- 2H-CuAlO2 (P63/mmc), -2% biaxial strain in the (0001) plane: HSE06 theoretical lowest direct band-gap energy E_dir 3.872 eV
- Rh2CoPtAl4 (Cmmm, orthorhombic): MACE-MPA-0 (machine-learned potential) (remark: without LO-TO splitting) top zone-centre optical mode 356 cm⁻¹
- MgCu3O4 (P3m1, trigonal): MACE-MPA-0 (machine-learned potential) atomic volume 12 Å³/atom
- Zn3GeO4 (R3m): rev-vdW-DF2 ρ 5.494 g/cm3, avg. NN distance r_NN 1.994 Å, a-axis lattice constant 3.369 Å, c-axis lattice parameter 30.70 Å, average Zn-site bond length (4 nearest neighbors) 2.064 Å
- GdScO3 (Pmm2): MACE-MPA-0 (machine-learned potential) (remark: without LO-TO splitting) top zone-centre optical mode 566 cm⁻¹; vs experimental value: GdScO3 (Pnma): highest zone-centre phonon 669 cm⁻¹ (single crystal, polarized Raman scattering at room temperature)
- AuInPtSn (F-43m, cubic): PBE electronic density of states near the Fermi level (within about 0.2 eV) 0.511 states/eV per atom, average electron speed at the Fermi level 8.585 10⁵ m/s
- Al5InN4As2 (Cm, monoclinic), uniaxial [001] strain of -2.4%: PBEsol atomic volume 15 Å³/atom
- Ba2SnTiO6 (Fm-3m, cubic): PBE atomic volume 14 Å³/atom
- Au: PBEsol incompressibility 175 GPa; vs experimental value: bulk modulus 166 GPa (298 K)
- MoWSSe3 (P3m1, trigonal), uniaxial [0001] strain of +3%: rev-vdW-DF2 atomic volume 20 Å³/atom
- ZrTi3O8 (P2, monoclinic): GFN1-xTB (tight binding) harmonic mean of the directional hole effective masses 1.361 m₀
- Ba2ZrTiO6 (Amm2, orthorhombic): WC (remark: doubtful) harmonic mean of the directional hole effective masses 1.218 m₀
- Ge3SiO8 (P2, monoclinic), under biaxial strain of -1% in the (001) plane: PET-OMat-S (machine-learned potential) atomic volume 9 Å³/atom
- Li2HgGeO4 (C2221, orthorhombic): PBEsol elastic-constant Debye temperature T_D 282.4 K
- KNiF4 (C2/m, monoclinic): PBE+U net spin moment 0.1 Bohr magnetons per atom
- TaNbP2 (Imm2, orthorhombic), under biaxial strain of -1.6% in the (001) plane: PBEsol strain-induced change in total energy 10.43 meV atom⁻¹, average in-plane stress (tensile positive) -6.461 GPa